Calculated properties

compound	symmetry	observed	theory	atomic volume [Å³ per atom]
Ba₂TiO₄	P2₁/c, monoclinic	volume 17.65 Å³/atom (diffraction)	HSE06	17.8
LiTh₂S₃	P3̄m1, trigonal	-	r2SCAN	22.4